Computed values

tetragonal niobium nitride (Nb4N5) [I4/m, No. 87], (100) plane strained biaxially by -3% / DFT (PBE) / c lattice constant: 4.162 Å / calculated density: 7.518 g cm⁻³ / average distance from each atom to its closest neighbor: 2.075 Å / shortest N–X distance (X in the first shell): 2.046 Å / longest N–X distance (X = first-shell neighbor): 2.245 Å / strain along the (100) plane normal: 1.743 % [observed: unstrained Nb4N5 (I4/m): a = 6.853, c = 4.27 Å (powder)]
AlN (aluminum nitride), (11-20) plane strained biaxially by +0.8% / DFT (PBEsol) / lowest optical-branch frequency at the BZ center (negative for an imaginary mode): 232.7 1/cm
LuLiH2F2 [R3m] / optB88-vdW (remark: doubtful) / hole effective mass m_h* harmonically averaged over directions: 2.132 m0
tetragonal La3Ni2B2N3 [I4/mmm, No. 139], (001) plane strained biaxially by +2.4% / DFT (r2SCAN) / DOS near E_F (about ±0.2 eV): 0.317 states/eV per atom / E_strained − E_unstrained: 11.01 meV per atom / ⟨σ_∥⟩ (tension positive): 5.269 GPa
InSbSeTe2, two-dimensional structure, fixed BiSbSeTe2 cell / hybrid DFT (HSE06) / calculated bandgap: 1.11 eV
LiBSiO4 [I-4] / DFT (PBE) / calculated density: 2.681 g cm⁻³ / average distance from each atom to its closest neighbor: 1.585 Å / lattice parameter along the a axis: 4.441 Å / c lattice constant: 6.899 Å / mean distance between the silicon site and the 4 closest atoms: 1.646 Å [observed: a = 4.399, c = 6.837 Å]
trigonal Sn2GeSeTe2 [P-3m1, No. 164], (10-10) plane strained biaxially by -1.5% / SCAN / volume per atom: 27.8 Å³ per atom
AlAs [F-43m], on the lattice of AlP / DFT (PBE) / mean electronic dielectric constant ε_∞: 8.946 / long-wavelength refractive index n_∞ averaged over polarisation directions: 2.991 / signed birefringence (n_ε − n_ω): 0.000 [observed: unstrained AlAs (F-43m): electronic permittivity 8.5; unstrained AlAs (zincblende, F-43m): refractive index 3.178 (300 K)]
tetragonal SiGe3 [P-4m2, No. 115] / SevenNet-l3i5 (machine-learned potential) / lowest optical-branch frequency at the BZ center (negative for an imaginary mode): 101.0 1/cm
monoclinic TiNb5 intermetallic [P2/m, No. 10] / DFT (r2SCAN) / calculated bandgap: 0.00 eV
monoclinic Ga5P2As2Sb [Cm, No. 8], (001) plane strained biaxially by -3% / GFN1-xTB (tight binding) / E_strained − E_unstrained: 14.97 meV per atom / ⟨σ_∥⟩ (tension positive): -3.407 GPa
orthorhombic potassium niobate, under +4.5% shear between [001] and [010] / GW (G₀W₀@PBE) / calculated bandgap: 3.17 eV
tetragonal Zn5S4Se [I-4m2, No. 119], (001) plane strained biaxially by +1.2% / DFT (r2SCAN) / hole effective mass m_h* harmonically averaged over directions: 0.386 m0 / E_strained − E_unstrained: 1.571 meV per atom / ⟨σ_∥⟩ (tension positive): 1.085 GPa
hexagonal titanium niobium nitride (Ti2Nb3N5) [P-6m2, No. 187], (0001) plane strained biaxially by -0.8% / DFT (LDA) / volume per atom: 9.9 Å³ per atom
monoclinic Ta2PSbS2 [Cm, No. 8] / DFT (PBE) / shortest Sb–X distance (X in the first shell): 2.594 Å / longest Sb–X distance (X = first-shell neighbor): 3.305 Å
HfZrSnGeO8 [Pm], -1.5% uniaxial strain along [001] / DFT (PBEsol) / longest Hf–X distance (X = first-shell neighbor): 2.093 Å / avg. transverse strain ε_T: 0.563 %